Computed values

[AM05] Fe2 S6 Te1 (P4_2/mnm, #136), at 5 GPa: DOS within ~0.4 eV of EF = 0.682 states/eV per atom, spin polarization near the Fermi level = -15.14 %, highest spin magnetic moment among all atomic sites = 1.314 μ_B
[SevenNet-l3i5 (machine-learned potential)] Hf2 Mo9 Ti1 (Immm, #71): atomic volume = 17 A^3/atom
[SevenNet-0 (machine-learned potential)] Fe5 Mn1 Pd2 (Pmmm, #47), +2% biaxial strain in the (001) plane (remark: doubtful: it relaxed to a cell whose proportions differ from the given one's by over 8%): atomic volume = 13 A^3/atom
[PBEsol] In1 Ni1 Pd1 Sn1 (P4mm, #99), -3.6% uniaxial strain along [001]: atomic volume = 17 A^3/atom
[BEEF-vdW] Al1 As1 In2 P2 (I4/mmm, #139): frequency of the lowest Γ-point optical mode (negative values denote imaginary frequencies) = 52.56 1/cm
[LDA] Cu2 Li1 Mg3 (P4/mmm, #123), on the lattice of Mg3LiAg2: DOS within ~0.2 eV of EF = 0.365 states/eV per atom
[PBEsol] W5Si3 (I4/mcm), +1.6% biaxial strain in the (110) plane: DOS within ~0.4 eV of EF = 0.598 states/eV per atom, strain energy = 11.37 meV per atom, direction-averaged in-plane stress σip (positive for tension) = 7.556 GPa
[PET-MAD-S 1.6 (machine-learned potential)] O3 Pb1 Zr1 (Amm2, #38), +4.5% shear strain between [100] and [010]: strain energy = 6.623 meV per atom, τ_shear = 3.209 GPa
[LDA] Cl6 Os1 Tl1 (R-3m, #166): total magnetic moment per atom = 0.0 μ_B/atom
[PBEsol] TbPtC2 (Amm2), +2% uniaxial strain along [100]: total magnetic moment per atom = 1.4 μ_B/atom
[MACE-MPA-0 (machine-learned potential)] Al8 Mn4 U1 (I4/mmm, #139): formation enthalpy = -0.3 eV per atom
[PBEsol] Ga2 Ge1 O6 Si1 (P31m, #157), at 12 GPa: hole effective mass (harmonic mean over directions) = 0.909 m_0
[r2SCAN] Cu2 Hf1 Mn1 S4 (I-42m, #121), -1% biaxial strain in the (010) plane: conduction-band effective mass = 0.93 m_0
[r2SCAN] Ba1 O6 Sc1 Sr1 Ti1 (F-43m, #216): DOS within ~0.2 eV of EF = 0.600 states/eV per atom
[PET-OMat-S (machine-learned potential)] Co1 Ge4 Ni4 Ru2 (P3m1, #156): frequency of the lowest Γ-point optical mode (negative values denote imaginary frequencies) = 47.48 1/cm
[HSE06] C4 Cr2 Nb1 Ta1 (P2/m, #10): bulk modulus = 270 GPa
[HSE06] Cu4 Fr3 Rb1 (Pmmm, #47): frequency of the lowest Γ-point optical mode (negative values denote imaginary frequencies) = 20.75 1/cm
[r2SCAN] Ca2TaIr4Si3 (P-4m2): formation enthalpy = -0.9 eV per atom
[PBEsol] LiNbIrAl (F-43m) (remark: doubtful: the gap is so narrow that the bands may be crossed or inverted): calculated band gap Eg = 0.0 eV
[PBEsol] Cs2 F6 Si1 (Fm-3m, #225), +2% biaxial strain in the (111) plane: strain energy = 1.260 meV per atom, direction-averaged in-plane stress σip (positive for tension) = 0.504 GPa
[mBJ] Ge4 Si1 (R-3m, #166), at 4.5 GPa: hole effective mass (harmonic mean over directions) = 0.153 m_0
[SevenNet-l3i5 (machine-learned potential)] Eu3 Mg4 Y1 (P4/mmm, #123): isotropic shear modulus μ (Hill approximation) = 9.51 GPa, VRH-averaged elastic modulus E = 25.61 GPa, C11 = 32.60 GPa, C12 = 26.30 GPa, C13 = 25.15 GPa, C33 = 31.95 GPa
[r²SCAN+D3(BJ)] Hf3 Se3 Te5 Zr1 (P3m1, #156), at 1 GPa: DOS within ~0.4 eV of EF = 0.198 states/eV per atom
[mBEEF] WAl4 (I4/m): atomic volume = 15 A^3/atom
[r²SCAN+rVV10] Al1 Ca1 Ir1 Ti1 (P-42m, #111) (remark: doubtful: it includes the strain energy of another functional's geometry): relative energy vs. F-43m ordering = 76.96 meV per atom
[EAM (force field)] Ag1 Co2 Ni1 (P2_1/m, #11): frequency of the lowest Γ-point optical mode (negative values denote imaginary frequencies) = 53.43 1/cm
[r2SCAN] Bi3 Cu1 In3 (Fmm2, #42): atomic volume = 26 A^3/atom
[HSE06] Au1 K1 O8 S2 (P-1, #2): photon energy at which the absorption coefficient reaches 10 μm⁻¹ = 3.960 eV, 589 nm reflectivity = 10.16 %, refractive index at 589 nm = 1.936, extinction coefficient k at 589 nm = 0.000, refractive index at 193 nm = 1.436, extinction coefficient k at 193 nm = 0.223
[PET-OMAD-S (machine-learned potential)] Mo1 Ni2 Ru2 Si6 Ta1 (Cm, #8), +1% uniaxial strain along [001]: strain energy = 0.504 meV per atom, applied uniaxial stress (σ > 0 for tension) = 1.064 GPa
[HSE06] Ag1 I4 Li2 Na1 (Aem2, #39): formation enthalpy = -1.2 eV per atom
[N12] Fe7Co5PdNi (P4mm): total magnetic moment per atom = 2.0 μ_B/atom
[r²SCAN+rVV10] alpha-TiPt: atomic volume = 15 A^3/atom; vs experiment: TiPt (Pm-3m): volume = 16.26 Å³/atom (diffraction)